r²SCAN predicts that CaPt2O4 (space group P42/mmc) has a shear modulus G of 45 GPa and a tensile modulus of 117 GPa.
r²SCAN gives CdCr₂Te₄ (space group Fd3̄m, #227) a shear modulus G of 23 GPa and a tensile modulus of 60 GPa.
Experimentally, Ti3GeC2 (P63/mmc) has a shear modulus of 135 GPa (300 K, resonant ultrasound spectroscopy) and a Young's modulus of 347 GPa (polycrystal, 298 K, resonant ultrasound spectroscopy). r²SCAN predicts that 312 MAX phase Ti₃GeC₂ has a shear modulus G of 138 GPa and a tensile modulus of 332 GPa.
r²SCAN gives LaThSc₂Bi₂Sb₂ (space group R3̄m, #166) a shear modulus G of 35 GPa and a tensile modulus of 89 GPa.